| Crystal | Symmetry | System | Theory | Result | lab value |
|---|---|---|---|---|---|
| L21 Fe₂VGa | - | - | r²SCAN | ρ_calc 7.93 g cm⁻³; signed distance to the hull of all other phases (positive above) 18 meV/atom; cohesive energy (E_coh) 4.37 eV/atom; DOS at E_F 0.35 per eV per atom | - |
| tetragonal ordered AlSb₀.₇₅As₀.₂₅ | I4̄2m | - | r²SCAN+rVV10 | shear modulus G 35 GPa; Young's modulus (Y) 88 GPa | - |
| triclinic BiAl₇Ge₈O₂₈ | P1 | - | HSE06 | theoretical electronic band gap 5.31 eV | - |
| tetragonal Ba₂CrMoO₆ | I4/mmm | - | r²SCAN+U | volume per atom 12.9 A^3/atom | - |
| orthorhombic Ba₃Sb₂O | Cmcm | - | r²SCAN+rVV10 | formation enthalpy -1.70 eV/atom | - |
| BiGaSe3 | Ama2 | - | rev-vdW-DF2 | ρ_calc 5.85 g cm⁻³; signed distance to the hull of all other phases (positive above) 39 meV/atom | - |
| tetragonal TiZnGa₂ | P4/mmm | - | r²SCAN+rVV10 | ρ_calc 7.14 g cm⁻³; signed distance to the hull of all other phases (positive above) -8 meV/atom; cohesive energy (E_coh) 3.60 eV/atom; DOS at E_F 0.26 per eV per atom | - |
| monoclinic PbGeS₂ | P2₁/m | - | G0W0@r²SCAN | theoretical E_g (G0W0) 1.67 eV | - |
| NbCuGa2 | P4/mmm | face: (0 0 1) | r²SCAN+rVV10 | E_surf of the energetically most favourable (001) termination 1.54 J/m2; WF of the (001) termination with the lowest surface energy 4.38 eV | - |
| orthorhombic Ge₂SiS₆ | Ibam | - | r²SCAN, averaged at 300 K, over all directions | average hole effective mass 1.65 m_0 | - |
| monoclinic CaAl₂O₄ | P2₁/m | - | HSE06 | net magnetization 0.00 μ_B/atom | - |
| monoclinic Sc₂CuGe | P2₁/m | (100) surface plane | r²SCAN | vacuum work function 3.06 eV | - |
| ScInSe2 | R-3m | neutral Se vacancy, Se-rich | r²SCAN | defect formation energy 3.35 eV | - |
| rhombohedral PbSnTeSe | R3m | - | HSEsol | volume per atom 29.7 A^3/atom | - |
| tetragonal ordered BeTe₀.₇₅Se₀.₂₅ | P4̄m2 | antimony atom occupying a tellurium lattice site (SbTe) | r²SCAN, against HSE06's band edges | depth of the defect's deepest level from the nearer band edge 0.75 eV; dopant acceptor ionization energy E_A − E_V 0.75 eV | - |
| HfRh2Au | P4/mmm | - | r²SCAN | ρ_calc 15.33 g cm⁻³; signed distance to the hull of all other phases (positive above) -26 meV/atom; cohesive energy (E_coh) 5.93 eV/atom; DOS at E_F 0.67 per eV per atom | - |
| rocksaline MgMoN₂ | - | - | DD-r²SCANH with spin-orbit coupling | theoretical electronic band gap 1.23 eV | - |
| triclinic AgC₆N₅H₄ | P1̄ | - | r²SCAN+rVV10 | formation enthalpy 0.16 eV/atom | - |
| Mg2Rh3In | Cmmm | (100) surface | r²SCAN | surface energy 1.72 J/m2 | - |
| tetragonal NaPtCu | P4/nmm | - | r²SCAN+rVV10 | net magnetization 0.00 μ_B/atom | - |
| rhombohedral Ba₃Lu₄O₉ | R3 | - | r²SCAN | theoretical electronic band gap 3.96 eV | band gap 5.64 eV (powder, diffuse reflectance) |
| monoclinic Na₂SnO₃ | C2/m | - | HSE06 | formation enthalpy -1.75 eV/atom | Na2SnO3 (phase not stated): formation enthalpy -276 kcal/mol (298 K) |
| Ca2Ni9Ga | Cmmm | - | r²SCAN | ρ_calc 6.88 g cm⁻³; signed distance to the hull of all other phases (positive above) 7 meV/atom; cohesive energy (E_coh) 4.25 eV/atom; DOS at E_F 0.73 per eV per atom | - |
| orthorhombic Sb₂Se₂S | Pnma | (100) surface plane | band alignment in G0W0 (on r²SCAN's bands) | ionisation potential of the most stable crystal face from one-shot GW 5.92 eV; electron affinity χ at the G_0W_0 level 4.50 eV | - |